First-principles data

Crystal & Space group & System & Method & Remark & Result & measured \\
\hline
rock-salt PbSe & Fm-3m & - & DFT-PBE & - & V/N 30 Å³/atom & volume = 28.67 Å³/atom (298 K, diffraction) \\
GeSe$_{2}$ & Ibam, No. 72 & - & PBE+D3(BJ) & - & highest Gamma-point phonon wavenumber of the calculated cell 322.5 cm-1 & - \\
(010) ordered PtGe$_{0.5}$Si$_{0.5}$ surface & P2$_{1}$/m, No. 11 & slab thickness = 7.3 Å & DFT-PBE & doubtful: it includes the strain energy of another functional's geometry & surface energy γ 1.2 J m⁻² & - \\
(0001) MoPb$_{2}$ surface & P6$_{2}$22, No. 180 & slab thickness = 12.6 Å & DFT (LDA) & doubtful: it includes the strain energy of another functional's geometry & surface energy γ 0.9 J m⁻² & - \\
bridgmanite (MgSiO3) & Pnma & neutral Si-on-Mg antisite, 40-atom cell & SCAN & doubtful & calculated largest eigenvalue gap in the neighborhood of the Fermi level 3.355 eV & undoped MgSiO3 (enstatite, Pbca): band gap = 8.8 eV (300 K, normal-incidence specular reflectance) \\
(001) B20 NiSi surface & - & slab thickness = 8.9 Å & DFT-PBE & - & DOS near E$_{F}$ (about ±0.2 eV) 0.315 states/eV per atom & - \\
(0001) TaGe$_{2}$ surface & P6$_{2}$22, No. 180 & slab thickness = 6.7 Å & DFT-PBE & doubtful: it includes the strain energy of another functional's geometry & surface energy γ 1.8 J m⁻² & - \\
TiSnS$_{4}$ & P$\bar{3}$m1, No. 164 & $\mathrm{Br_{S}}$ defect (next to 3 Ti), 1-in-16 doping, with -1.2% equibiaxial strain parallel to (0001) & PBE+D3(BJ) & - & calculated largest eigenvalue gap in the neighborhood of the Fermi level 0.382 eV; calculated gap between the highest occupied and lowest unoccupied levels 0.000 eV & - \\